Simulation summary

compound  symmetry  measured  theory  result
Hf3Si3N8  R3  -  PET-MAD-S 1.6+D3(BJ) (machine-learned potential)  single-crystal elastic constant C44 78.72 GPa; Hill-averaged Poisson ratio 0.273; longitudinal wave velocity of the polycrystalline aggregate 5.996 km/s; transverse wave speed cT in a polycrystalline solid 3.352 km/s; Debye temperature derived from elastic moduli 493.1 K
Li2LaCd  Fm-3m  -  DFT (PBE)  single-crystal elastic constant C44 8.19 GPa; Hill-averaged Poisson ratio 0.376; longitudinal wave velocity of the polycrystalline aggregate 3.042 km/s; transverse wave speed cT in a polycrystalline solid 1.355 km/s; Debye temperature derived from elastic moduli 159.2 K
BaSrPt2As2  P-3m1  -  PET-OMAD-S (machine-learned potential)  single-crystal elastic constant C44 26.89 GPa
Pd (palladium)  -  C44 = 71.2 GPa (0 K, low-temperature limit)  DFT (PBE)  single-crystal elastic constant C44 67.35 GPa
NbAs (niobium arsenide)  P-6m2  -  PET-OMAD-S (machine-learned potential)  single-crystal elastic constant C44 150.2 GPa
B2 HfRu  -  -  revPBE  single-crystal elastic constant C44 78.95 GPa; Hill-averaged Poisson ratio 0.286; longitudinal wave velocity of the polycrystalline aggregate 4.929 km/s; transverse wave speed cT in a polycrystalline solid 2.699 km/s; Debye temperature derived from elastic moduli 345.8 K
Mn3Zn2Ga  P4/mmm  -  PET-OMat-S (machine-learned potential)  single-crystal elastic constant C44 89.30 GPa
Ga4AlSb5  R3m  -  PET-MAD-S 1.6 (machine-learned potential)  single-crystal elastic constant C44 24.63 GPa; Hill-averaged Poisson ratio 0.262; empirical-model Hv 4.204 GPa; longitudinal wave velocity of the polycrystalline aggregate 4.063 km/s; transverse wave speed cT in a polycrystalline solid 2.307 km/s; Debye temperature derived from elastic moduli 248.5 K
B1 hafnium nitride  -  C44 = 150 GPa (295 K, neutron scattering), Poisson's ratio = 0.28 (sound velocity), Debye temperature = 421 K (B1, calorimetric, computed per mole of metal atoms, not per mole of all atoms, low-temperature specific heat)  DFT (PBEsol)  single-crystal elastic constant C44 122.5 GPa; Hill-averaged Poisson ratio 0.259; longitudinal wave velocity of the polycrystalline aggregate 6.064 km/s; transverse wave speed cT in a polycrystalline solid 3.457 km/s; Debye temperature derived from elastic moduli 509.5 K
6H-SiC  P63mc  C44 = 168 GPa (6H, 70 to 300 K), Poisson's ratio = 0.17 (6H), Knoop hardness = 2480 kgf/mm², or 24.32 GPa (6H), longitudinal speed of sound = 13260 m/s (6H, 300 K), Debye temperature = 1200 K (6H, 300 K); SiC (phase not stated): transverse speed of sound = 7.74 km/s (ceramic, SiC-B grade, density 3.23 g/cm3)  PET-OMAD-S (machine-learned potential)  single-crystal elastic constant C44 150.6 GPa; Hill-averaged Poisson ratio 0.176; empirical-model Hv 26.55 GPa; longitudinal wave velocity of the polycrystalline aggregate 11.79 km/s; transverse wave speed cT in a polycrystalline solid 7.394 km/s; Debye temperature derived from elastic moduli 1112 K
SrCuN  P63/mmc  -  r2SCAN meta-GGA  single-crystal elastic constant C44 50.33 GPa; Hill-averaged Poisson ratio 0.278; longitudinal wave velocity of the polycrystalline aggregate 5.155 km/s; transverse wave speed cT in a polycrystalline solid 2.857 km/s; Debye temperature derived from elastic moduli 383.5 K
CdSnS2  R3m  -  PET-OMAD-S+D3(BJ) (machine-learned potential)  single-crystal elastic constant C44 12.97 GPa; Hill-averaged Poisson ratio 0.344